DFT results

## WSeS (space group P-3m1)
HSE06 results
calculated energy band gap: 1.41 eV
experiment: WSeS (P3m1): optical gap = 1.9 eV (film, 1 layer, 0 K, photoluminescence)

## Sc7O8 (space group Fm-3m)
PBEsol results
modulus of rigidity: 113 GPa
Young's modulus E: 279 GPa